Computed values

At the HSE06 level, CaAs in P-62m shows a computed band gap of 0.40 eV. According to HSE06, AgCsLa2Se4 in R3m, No. 160 has a computed band gap of 2.44 eV. According to HSE06, Ag8CdGa7GdHg15S32 in P1, No. 1 has a computed band gap of 1.29 eV. At the DD-RSH-CAM with spin-orbit coupling level, Ag3P6Sn5 in I-42m, No. 121 shows a computed band gap of 0.85 eV. At the DD-RSH-CAM with spin-orbit coupling level, BaSrCaH2S2 in I4mm shows a computed band gap of 4.42 eV. At the HSE06 level, MgBeC in P4/nmm shows a computed band gap of 2.18 eV. According to HSE06, Zn15PdTe15 in Pmn21 has a computed band gap of 1.52 eV. Experiment gives CeO6Ti2 (C2/m) a band gap of 2.7 eV. At the HSE06 level, CeO6Ti2 in C2/m, No. 12 shows a computed band gap of 3.74 eV. At the r2SCAN level, KTi2W2N5 in R-3m shows a computed band gap of 0.00 eV. At the r2SCAN level, KCa6GdF16 in P-6m2 shows a computed band gap of 5.38 eV. According to r2SCAN, Ac6Ba2N7 in R-3m, No. 166 has a computed band gap of 0.00 eV. At the HSE06 level, Mg10Sb2Te7 in I-4m2 shows a computed band gap of 2.13 eV. According to HSE06, BaBi2Mg2 in P-3m1, No. 164 has a computed band gap of 1.12 eV. At the HSE06 level, Ag12As3Se16Tc in Cm, No. 8 shows a computed band gap of 0.88 eV. According to HSE06, Be2ZnH6 in Ibam has a computed band gap of 5.95 eV. At the HSE06 level, CoO6Sr2Ta in Cm, No. 8 shows a computed band gap of 2.96 eV. Measurements on Nb2O5 (orthorhombic T-phase, Pbam) find a band gap of 3.42 eV (powder, UV-vis spectroscopy). At the r2SCAN level, niobium(V) oxide in Pnma, No. 62 shows a computed band gap of 3.58 eV. In experiments on GaPO4 (P3121), the band gap is 7.1 eV. At the HSE06 level, CrVO4-type GaPO4 in Cmcm shows a computed band gap of 5.33 eV. According to r2SCAN+rVV10, CsO2Sc in C2/c, No. 15 has a computed band gap of 3.79 eV. According to r2SCAN+rVV10, sodium sulphate-V has a computed band gap of 5.99 eV. At the r2SCAN level, CaAl3 in R-3m shows a computed band gap of 0.00 eV. According to HSE06, O4PoSi in I41/amd, No. 141 has a computed band gap of 5.13 eV. According to GW (G0W0 from r2SCAN), Ba2NbO6Rh in Fm-3m, No. 225 (start: r²SCAN) has a computed band gap of 2.64 eV. According to HSE06, Hf2Li6N6Ti in P-31m, No. 162 has a computed band gap of 2.43 eV. At the HSE06 level, Ga2Mg4Ni3O10 in C2/m, No. 12 shows a computed band gap of 4.29 eV. At the r2SCAN+rVV10 level, I9Re2W in P21/m, No. 11 shows a computed band gap of 0.17 eV. According to r2SCAN, Co2PdPt2 in Cmmm, No. 65 has a computed band gap of 0.00 eV. According to HSE06, CaGe2Li4Mg2N6 in P-1, No. 2 has a computed band gap of 3.48 eV. According to r2SCAN, GeO6Si2 in C2, No. 5 has a computed band gap of 5.20 eV. According to G0W0 with spin-orbit coupling, NaBeSb in P63/mmc has a computed band gap of 1.64 eV. At the r2SCAN+rVV10 level, MgZnBeTe3 in P61 shows a computed band gap of 2.57 eV. According to DD-RSH-CAM, Na8S31Ti8 in P1, No. 1 has a computed band gap of 2.53 eV.